Computed values

Compound, Space group, System, Functional, Remark, Cell volume per atom [Å³/atom], measured
Ba3As2O8, "R-3m, No. 166", -, r2SCAN+D3(BJ), -, 15.6, volume = 15.63 Å³/atom (diffraction)
Ba4As2HBr, "R-3m, No. 166", +1.5% biaxial strain in the (0001) plane, SevenNet-0 (machine-learned potential), -, 35.6, -
GaAl5As6, "C222, No. 21", -, r2SCAN, -, 22.9, -
PtIrNi2Si2, "P3m1, No. 156", -, N12, doubtful: it relaxed to a cell whose proportions differ from the given one's by over 8%, 12.6, -
BaRh2Cd, R-3m, -, rMS-RPBEl, -, 25.9, -
BaPdSbO6, "P312, No. 149", -, HSE06, -, 15.4, -
LiLaS2, R3m, -, PET-MAD-S 1.6 (machine-learned potential), -, 24.8, -
HfTa2W3, "Cmm2, No. 35", -, PET-OMAD-S (machine-learned potential), -, 17.1, -